Computed values

TiAuGa (space group F-43m, no. 216) / LDA / calculated direct band gap 0.868 eV
BiOI (space group C2/m) / RS-DDH / calculated direct band gap 2.311 eV; vs measured: BiOI (P4/nmm): smallest direct gap 1.94 eV (298 K, optical absorption)
TiO2(B), uniaxial strain ε = +1% along [010] / HSE06 / calculated direct band gap 4.553 eV; vs measured: unstrained TiO2 (anatase, I41/amd): smallest direct gap 3.5 eV
BaHfN2 (space group P4/nmm, no. 129) / vdW-DF-cx / calculated direct band gap 1.301 eV; vs measured: smallest direct gap 2.18 eV (298 K, diffuse reflectance)
AgAlTe2 (space group Pmn2_1, no. 31), -1.6% equibiaxial strain in (100) / HSE06 / calculated direct band gap 0.815 eV / E_strain 3.451 meV per atom / mean biaxial stress (tension positive) -1.113 GPa; vs measured: unstrained AgAlTe2 (I-42d): band gap 2.27 eV
BeZnS2 (space group P3m1, no. 156), uniaxial strain ε = -2% along [1-100] / PBEsol / calculated direct band gap 3.055 eV
rhombohedral BN, uniaxial strain ε = +1% along [11-20] / GFN1-xTB (tight binding) / calculated direct band gap 4.002 eV; vs measured: BN (hexagonal (h-BN), P63/mmc): smallest direct gap 6.4 eV (film, 300 K, photocurrent spectroscopy)
CaCdZn2Te4 (space group P-4m2) / HSE06 / calculated direct band gap 1.975 eV
Ga2AlAs3 (space group P3m1, no. 156) / r2SCAN / calculated direct band gap 1.260 eV
CsAlS2 (space group C2/c, no. 15), uniaxial [010] strain of +2.4%, laterally clamped / PBEsol+D3 / calculated direct band gap 3.270 eV
K2AgOI (space group P4/mmm, no. 123) / HSE12s / calculated direct band gap 3.558 eV
Sb2S2Se (space group R-3m, no. 166) / SG4 / calculated direct band gap 0.536 eV; vs measured: Sb2S2Se (alloy, Pnma): band gap 1.42 eV (film, optical transmission)
4H-SiC (space group P63mc), +1.5% biaxial strain in the (10-10) plane / PBEsol / calculated direct band gap 3.153 eV; vs measured: unstrained SiC (cubic, F-43m): smallest direct gap 6.0 eV (300 K)
ordered NaKS0.5Se0.5 (space group P4mm, no. 99) / GW (G₀W₀@r²SCAN) / calculated direct band gap 3.353 eV
Na4BaBi2 (space group R-3m, no. 166) / vdW-DF-cx (remark: doubtful: the gap is so narrow that the bands may be crossed or inverted) / calculated direct band gap 0.193 eV
ceria (CeO2) / DD-r²SCANH / calculated direct band gap 3.412 eV; vs measured: smallest direct gap 3.37 eV (fluorite, powder, diffuse reflectance)
α-cristobalite GeO2 / HSE06 / calculated direct band gap 5.467 eV; vs measured: GeO2 (rutile, P42/mnm): band gap 4.68 eV
ordered In0.5Al0.5P (space group P3m1, no. 156), +3% biaxial (0001) strain at constant perpendicular cell length / DD-RSH-CAM / calculated direct band gap 2.046 eV; vs measured: In0.5Al0.5P (alloy, F-43m): smallest direct gap 2.61 eV (film, 6e+17 carriers per cm³, p-type cladding layer in laser structure, photoreflectance)
TlGaSSe (space group C2/m), +3% uniaxial strain along [100] / DD-r²SCANH / calculated direct band gap 1.337 eV
Ga4CN2O (space group I-42m, no. 121), fixed Al4CN2O cell / HSE06 / calculated direct band gap 3.432 eV
ZrSSe (space group R-3m, no. 166) / rev-vdW-DF2 / calculated direct band gap 1.148 eV
MgSiAsP (space group I2_12_12_1, no. 24) / optB86b-vdW / calculated direct band gap 1.242 eV
Pb4CdS3Se2 (space group I4mm, no. 107) / DD-r²SCANH / calculated direct band gap 1.184 eV
PbSnO3 (space group R-3, no. 148), pressure: 9 GPa / HSE06 / calculated direct band gap 3.807 eV; vs measured: PbSnO3 (Fd-3m) at ambient pressure: band gap 2.8 eV (powder, UV-vis diffuse reflectance)
Ag2CdHfSe2Te2 (space group Fmm2, no. 42) / PBEsol / calculated direct band gap 0.855 eV
Cs2LiBiBr6 (space group Fm-3m) / evGW0@PBEsol / calculated direct band gap 5.043 eV
Mg2SnO4 (space group Cmc2_1, no. 36), pressure: 5 GPa / r2SCAN / calculated direct band gap 3.727 eV
SrCaNCl (space group P-3m1) / r2SCAN / calculated direct band gap 2.411 eV
CSi9 (space group Imm2, no. 44) / MS-B86bl (remark: doubtful: the gap is so narrow that the bands may be crossed or inverted) / calculated direct band gap 0.047 eV
InAl2N3 (space group Imm2, no. 44), +1% biaxial (010) strain at constant perpendicular cell length / HSE06 / calculated direct band gap 2.930 eV
ordered ZnS0.25Se0.75 (space group P-43m, no. 215) / HSE06 / calculated direct band gap 2.597 eV
SnI2 (space group R-3m, no. 166), fixed PbI2 cell / DSH / calculated direct band gap 2.797 eV; vs measured: SnI2 (layered 2H-PbI2 type (1T) monolayer, P-3m1): band gap 2.9 eV (monolayer, film, scanning tunnelling spectroscopy)